In experiments on unstrained BaCo2As2 (I4/mmm), the band gap is 0 eV (a metal, no gap). At the DFT (PBEsol) level, BaCo₂As₂ (I4/mmm) ((001) in-plane biaxial strain of +1.5%) shows a theoretical VBM–CBM gap of 0.00 eV.